ThK₂I₅Br [Cm]; rVV10; energy of formation: -1.74 eV per atom
WMoGe4 [C2/m]; GAM; volume: 14.7 Å³ per atom
perovskite lanthanum scandium oxide, biaxial ε$_{∥}$ = +1.6%, (001) plane; GW (G0W0 from HSE06); theoretical smallest direct gap: 6.767 eV [experimental value: unstrained LaScO3 (Pnma): band gap = 6.0 eV (onset of optical conductivity)]
cubic BaLu$_{2}$Se$_{4}$ [Fd$\bar{3}$m, no. 227]; DFT (PBEsol); volume: 31.6 Å³ per atom [experimental value: BaLu2Se4 (Pnma): volume = 27.54 Å³/atom (293 K, diffraction)]
tetragonal SrFeCoSi$_{2}$ [I$\bar{4}$m2, no. 119], +2.25% biaxial strain in (001), no Poisson relaxation; MS-B86bl; density of states within about 0.2 eV of the Fermi level: 0.512 states/eV per atom; energy relative to the unstrained cell: 13.08 meV/atom; mean in-plane stress, positive in tension: 5.544 GPa
orthorhombic CdZn$_{3}$S$_{3}$Se [Pmm2, no. 25]; DFT (PBEsol); theoretical band gap: 1.39 eV
Ca2GeSiN4 [I-4]; PET-OMAD-S+D3(BJ) (machine-learned potential); volume: 12.1 Å³ per atom
hexagonal Ru$_{5}$Al [P$\bar{6}$m2, no. 187]; MACE-MPA-0 (machine-learned potential); energy of formation: -0.11 eV per atom
tetragonal Hf$_{2}$TiCN$_{2}$ [I4/mmm, no. 139], lattice parameters set to Hf$_{2}$ZrCN$_{2}$ values; optB88-vdW; density of states within about 0.2 eV of the Fermi level: 0.306 states/eV per atom
hexagonal Zr$_{4}$GaGeC$_{2}$ [P$\bar{6}$m2, no. 187]; HSE03; volume: 16.7 Å³ per atom
orthorhombic Ca$_{2}$PtZn [Amm2, no. 38]; r2SCAN meta-GGA; energy of formation: -0.70 eV per atom
scheelite calcium tungsten oxide; HSE06 hybrid DFT; theoretical band gap: 5.70 eV
monoclinic SrYO$_{4}$ [Cm, no. 8]; r2SCAN meta-GGA (remark: doubtful: a missing or small moment may come from starting with too little spin, or none; without LO-TO splitting); top optical phonon: 1027 cm⁻¹
tetragonal ordered PbSe$_{0.25}$Te$_{0.75}$ [P4/mmm, no. 123]; DFT (PBEsol); theoretical smallest direct gap: 0.233 eV
orthorhombic MoRu [Pmmn, no. 59]; HSEsol; theoretical band gap: 0.00 eV [experimental value: Mo0.5Ru0.5 (alloy): band gap = 0 eV (a metal, no gap)]
cubic Au$_{3}$NbTe$_{4}$ [P$\bar{4}$3m, no. 215]; DFT (PBEsol); volume: 29.7 Å³ per atom
monoclinic Ga$_{2}$B$_{2}$AsBi$_{3}$ [C2, no. 5]; HSE06 hybrid DFT; energy of formation: 0.31 eV per atom
wurtz-stannite Ag$_{2}$CdSiS$_{4}$; r2SCAN meta-GGA; volume: 22.2 Å³ per atom
monoclinic In$_{3}$GaN$_{2}$As$_{2}$ [Cm, no. 8]; HSE06 hybrid DFT; energy of formation: -0.05 eV per atom
WAgPtNi [I-4m2]; optB86b-vdW; volume: 14.4 Å³ per atom
orthorhombic BeCd$_{2}$O$_{3}$ [Imm2, no. 44]; mBJ; theoretical smallest direct gap: 2.197 eV
tetragonal ScBiO$_{2}$I$_{2}$ [P4mm, no. 99]; rVV10; volume: 23.4 Å³ per atom
MgZnTe2 [P-4m2]; r2SCAN meta-GGA; lattice constant a: 4.431 Å; lattice constant c: 6.336 Å; density: 4.604 g/cm³; mean distance to the nearest neighbour: 2.698 Å; shortest distance from Te to its first shell of neighbours: 2.671 Å; longest distance from Te to its first shell of neighbours: 2.778 Å
tetragonal YPdZnSi$_{2}$ [I$\bar{4}$m2, no. 119]; DFT (PBEsol) (remark: without LO-TO splitting); top optical phonon: 472 cm⁻¹